Calculations on NiAs-type MgTe (P63/mmc) (-1% uniaxial strain along [1-100]) with SCAN0 yield a theoretical min. direct gap of 3.948 eV, an energy relative to the unstrained structure of 0.602 meV/atom and a σ (uniaxial, tension positive) of -0.713 GPa. Experimentally, unstrained MgTe (F-43m) has a band gap of 3.5 eV (quoted in the Experimental column of Table 1). Calculations on monoclinic Ba<sub>2</sub>SnO<sub>2</sub>S<sub>2</sub> (P2<sub>1</sub>/m, monoclinic) with vdW-DF-C09 yield a theoretical min. direct gap of 2.337 eV.